Formula	Symmetry	System	Functional	Calculated bandgap [eV]	measured
Hf₂SSe₃	P3m1, no. 156	under biaxial strain of +2% in the (0001) plane	DFT-HSE06	1.21	unstrained Hf2SSe3 (alloy, P-3m1): band gap = 1.35 eV (300 K, optical absorption edge)